Compound  Symmetry  System  Theory  Remark  Result  measured
ordered Hf$_{0.5}$Ti$_{0.5}$Nb$_3$  Cmmm  W substitutional on Nb (next to 2 Hf, 10 Nb and 2 Ti), 1 in every 24 substituted  PBEsol  -  electronic DOS in a window of about ±0.4 eV centered on the Fermi energy 1.467 states/eV per atom  -
AsCoO$_6$Sr  P312  (11-20) surface, slab thickness = 9.7 Å  r2SCAN  -  max. atomic spin moment m$_s$ 1.239 Bohr magnetons  -
Al$_2$AsInSb$_2$  Imm2  (010) surface, slab thickness = 12.9 Å  PBEsol  -  CBM depth below vacuum 4.26 eV  -
Al$_2$C$_3$V$_5$  R-3m  neutral vacancy on the vanadium sublattice (site 3 of 3), periodic cell with 40 atoms  HSE06  -  electronic DOS in a window of about ±0.4 eV centered on the Fermi energy 0.328 states/eV per atom  -
AuW$_3$  Pm-3n  -  HSE06  doubtful: it includes the strain energy of another functional's geometry  formation enthalpy 0.43 eV atom⁻¹  -
AlCo$_7$  Fm-3m  neutral B interstitial defect, 32-atom supercell, Al-rich conditions  HSE06  doubtful: it includes the strain energy of another functional's geometry  formation enthalpy 2.24 eV  -
Al$_3$NiTa$_2$  P6$_3$/mmc  (10-10) surface, slab thickness = 4.4 Å  LDA  doubtful: it includes the strain energy of another functional's geometry  E$_{surf}$ 2.61 J/m2  -
Ti$_6$V$_7$  R-3m  neutral vacancy on the Ti sublattice (15-fold site), periodic cell with 52 atoms  PBEsol  -  electronic DOS in a window of about ±0.4 eV centered on the Fermi energy 1.720 states/eV per atom  -
wurtzite InP  P63mc  Mo substituting for In, 1 in 18  r2SCAN  -  lattice parameter along the a axis 4.155 angstrom; c-axis lattice parameter 6.823 angstrom; average nearest-neighbor distance at the 4-coordinate dopant site 2.373 angstrom; change in cell volume per atom -0.969 %  -
MoPd$_3$Pt$_3$  P6$_3$/m  (0001) surface, slab thickness = 9.0 Å  r2SCAN+rVV10  -  E$_{surf}$ 2.20 J/m2  -
BaPdRhSb$_2$  -  (100)-oriented film, thickness ≈ 9 Å, indices referred to the ordered cell, Co substituted for the outermost Rh  r2SCAN  -  electronic DOS in a window of about ±0.2 eV centered on the Fermi energy 0.533 states/eV per atom; near-E$_F$ spin polarization -6.07 %; max. atomic spin moment m$_s$ 1.558 Bohr magnetons  -
AgAs$_4$Cu$_3$Sr$_2$  C222  Li substitutional on Cu (4-fold site), 1 in every 9 substituted  HSE06  -  electronic DOS in a window of about ±0.4 eV centered on the Fermi energy 0.245 states/eV per atom  -
Ba$_2$GaNbO$_6$  P4/mmm  F substitutional on O (next to 1 Ga and 1 Nb), 1 in every 24 substituted  LC-ωPBE  doubtful: the k-mesh, or the interpolation on it, may be too coarse  computed largest gap near E$_F$ 2.942 eV; net magnetic moment of the simulation cell (spin only) 0.500 Bohr magnetons; max. atomic spin moment m$_s$ 0.220 Bohr magnetons  -
ε-InSe  -  -  r2SCAN0  -  computed largest gap near E$_F$ 2.100 eV; computed ε(lowest unoccupied) − ε(highest occupied) 2.100 eV  band gap = 1.31 eV (4 K, near-band-edge photoluminescence peak)
Ga$_8$SSe$_5$Te$_2$  P1  Cl substitutional on Te (site 2 of 2), 1 in every 4 substituted  SOGGA  doubtful: it includes the strain energy of another functional's geometry  substitutional energy -0.25 eV  -
La$_2$O$_7$Si$_2$  P1  Cl substitutional on O (site 11 of 14), 1 in every 28 substituted  MS-PBEl  doubtful: it includes the strain energy of another functional's geometry  substitutional energy 5.83 eV  -
Ir$_2$Ni$_2$Rh$_3$  P-1  -  HSE06  -  computed E$_g$ 0.00 eV  -
Be$_2$MgP$_2$  P-3m1  (11-20) surface, slab thickness = 9.1 Å  r2SCAN  -  E$_{surf}$ 0.95 J/m2  -
PtSi$_2$Zr$_2$  P4/mbm  (100) surface, slab thickness = 12.7 Å  HISS+SOC  doubtful: it includes the strain energy of another functional's geometry  E$_{surf}$ 2.12 J/m2  -
VPd11  Cmmm  (010) surface, 11.6 Å film  HSEsol  -  computed E$_g$ 0.00 eV  -
In2V2O7  C2/m  (110) surface, 5.1 Å film  PBEsol  -  E$_{surf}$ 0.77 J/m2  -
NaNb$_3$O$_8$  Ibam  Ti substitutional on Nb (8-fold site), 1 in every 6 substituted  LDA  doubtful  net magnetic moment of the simulation cell (spin only) 0.278 Bohr magnetons; max. atomic spin moment m$_s$ 0.021 Bohr magnetons  -
CoFe$_7$  Pmmm  -  r2SCAN  -  electronic DOS in a window of about ±0.4 eV centered on the Fermi energy 0.600 states/eV per atom; near-E$_F$ spin polarization -39.57 %; max. atomic spin moment m$_s$ 2.742 Bohr magnetons  -
Cd$_2$Pb$_2$Se$_5$Sn  R-3m  (010) surface, slab thickness = 8.4 Å  PBEsol  -  computed E$_g$ 0.73 eV  -